Simulation summary

Q: What does LDA give for Sn3SiGe2C6 (Cm)?
A: The calculated largest gap near E<sub>F</sub> is 1.118 eV and the calculated ε(lowest unoccupied) − ε(highest occupied) is 1.118 eV.

Q: What does GGA-PBE give for orthorhombic YInSc<sub>4</sub>N<sub>6</sub> (#65)?
A: The calculated largest gap near E<sub>F</sub> is 0.368 eV and the calculated ε(lowest unoccupied) − ε(highest occupied) is 0.368 eV.

Q: What does r²SCAN give for carbon substituting for nitrogen (CN) (site 3 of 6) in monoclinic Zn<sub>6</sub>WTeN<sub>8</sub> (#6) (12.5% C-doped)?
A: The calculated largest gap near E<sub>F</sub> is 1.442 eV and the calculated ε(lowest unoccupied) − ε(highest occupied) is 0.000 eV.

Task: estimate the HSE result for WMo3S4Se4 (P3m1).
Answer: calculated largest gap near E<sub>F</sub> 0.742 eV and calculated ε(lowest unoccupied) − ε(highest occupied) 0.742 eV

Measurements on AgAlS2 (I-42d) find a band gap of 3.19 eV (the energy of the direct band-edge exciton, at 300 K, by thermoreflectance spectroscopy, on a single crystal).
Q: What does PBE0 give for copper substituting for silver (CuAg) in chalcopyrite silver aluminum disulfide (1 out of 8)?
A: The calculated largest gap near E<sub>F</sub> is 3.760 eV and the calculated ε(lowest unoccupied) − ε(highest occupied) is 3.760 eV.

Measurements on FeNbO4 (phase not stated) find an optical gap of 2.05 eV (indirect, photoelectrolysis quantum efficiency).
Q: What does HSE give for orthorhombic iron orthoniobate (FeNbO<sub>4</sub>) (#22)?
A: The calculated largest gap near E<sub>F</sub> is 2.772 eV, the calculated ε(lowest unoccupied) − ε(highest occupied) is 2.772 eV and the largest local magnetic moment (spin contribution) is 4.005 μ_B.

In experiments on undoped CuSbS2 (Pnma), the band gap is 1.4 eV (powder, diffuse reflectance).
Task: estimate the r²SCAN result for Zn substituting for Cu in chalcostibite CuSbS2 (Pnma) (25% Zn).
Answer: calculated largest gap near E<sub>F</sub> 0.382 eV and calculated ε(lowest unoccupied) − ε(highest occupied) 0.000 eV

Experiment gives CoSbS (Pbca) a band gap of 0.69 eV (thermal gap from high-temperature resistivity, Arrhenius fit of resistivity).
Q: What does revPBE give for cubic cobalt antimony sulfide (CoSbS) (#198)?
A: The calculated largest gap near E<sub>F</sub> is 0.631 eV and the calculated ε(lowest unoccupied) − ε(highest occupied) is 0.631 eV.